As measured, BaTiO3 (Pm-3m) has a volume of 13.14 Å³/atom (298 K, diffraction). According to DFT-PBEsol, cubic perovskite barium titanate has a volume of 12.6 Å^3/atom. According to PET-OMAD-S (machine-learned potential), ordered Al0.5Ga0.5P (P-4m2) (1:1 superlattice) has a volume of 20.3 Å^3/atom. When MgTe (P63mc) is measured, the volume is 33.00 Å³/atom (diffraction). At the DFT-PBE level, B1 magnesium telluride shows a volume of 26.6 Å^3/atom. At the AM05 level, Bi2FeO6Sc (R3) (2:2 superlattice) shows a volume of 13.1 Å^3/atom. At the PET-OMAD-S (machine-learned potential) level, BiPt2Sn (P-6m2) shows a volume of 21.3 Å^3/atom. According to MACE-MPA-0 (machine-learned potential), ordered AgAl0.5In0.5Te2 (I-4) (1:1 superlattice) has a volume of 33.3 Å^3/atom. According to PET-OMAD-S (machine-learned potential), ordered Hf0.25Zr0.25Ti0.5Si0.5Ge0.5 (Pm) (1:1 superlattice) has a volume of 16.3 Å^3/atom. According to SevenNet-0 (machine-learned potential), Sr2ZrTiO6 (P4/mmm) (2 + 2 superlattice) has a volume of 13.6 Å^3/atom.